{"compound": "rhombohedral AlBN₂", "space_group": "R3m", "system": "(112̄0) facet, t_film = 7.1 Å", "method": "GGA-PBEsol", "calculated electronic band gap [eV]": 1.98}
{"compound": "tetragonal BaScSi", "space_group": "P4/nmm", "system": "(100) facet, t_film = 11.9 Å", "method": "DFT-LDA", "calculated electronic band gap [eV]": 0.00}
{"compound": "Cu3N", "space_group": "Pm-3m", "measured": "band gap = 1.75 eV", "method": "HSE", "calculated electronic band gap [eV]": 0.93}
{"compound": "monoclinic Pt₂Pd₈Sn", "space_group": "C2/m", "system": "(001) facet, t_film = 5.9 Å", "method": "optB88-vdW", "calculated electronic band gap [eV]": 0.00}
{"compound": "orthorhombic BaZnOS", "space_group": "Pca2₁", "system": "(100) facet, t_film = 12.5 Å", "measured": "bulk BaZnOS (Cmcm): band gap = 3.9 eV (powder, diffuse reflectance)", "method": "HSEsol", "remark": "doubtful: differences from other cells or methods may come from unequal k-meshes, smearings or other settings", "calculated electronic band gap [eV]": 3.09}
{"compound": "monoclinic InClBr₂", "space_group": "C2", "system": "nanosheet, 2 layers thick", "method": "HSEsol", "calculated electronic band gap [eV]": 4.19}
{"compound": "rhombohedral Al₇P₄Sb₃", "space_group": "R3", "method": "DFT-LDA", "calculated electronic band gap [eV]": 1.19}
{"compound": "orthorhombic CsO₂Cl", "space_group": "Cmcm", "system": "(100) facet, t_film = 9.7 Å", "method": "HSE", "calculated electronic band gap [eV]": 4.24}
{"compound": "Sc3Zr", "space_group": "P4/mmm", "system": "(110) surface, 6.8 Å film", "method": "GGA-PBEsol", "calculated electronic band gap [eV]": 0.00}
{"compound": "monoclinic V₂MoTe₆", "space_group": "C2/m", "system": "nanosheet, 1-layer slab", "method": "r²SCAN+D3(BJ)", "calculated electronic band gap [eV]": 0.00}
{"compound": "Fe3Pt2Ni", "space_group": "C2/m", "system": "(010) surface, 7.9 Å film", "method": "HSE", "calculated electronic band gap [eV]": 0.00}
{"compound": "monoclinic Hf₂CuGe₂", "space_group": "C2/m", "system": "(010) facet, t_film = 5.7 Å", "method": "HSE", "calculated electronic band gap [eV]": 0.00}
{"compound": "cubic BaSrZnSeO₆", "space_group": "F4̄3m", "method": "HSE", "calculated electronic band gap [eV]": 1.69}
{"compound": "trigonal HfTiInN", "space_group": "P3̄m1", "system": "(112̄0) facet, t_film = 7.9 Å", "method": "HSE12", "calculated electronic band gap [eV]": 0.00}
{"compound": "Y2ZnAl", "space_group": "P4/mmm", "method": "HSE12+SOC", "calculated electronic band gap [eV]": 0.00}
{"compound": "InSnSe3", "space_group": "P-1", "system": "(001) surface, 7.2 Å film", "method": "HSE", "calculated electronic band gap [eV]": 2.14}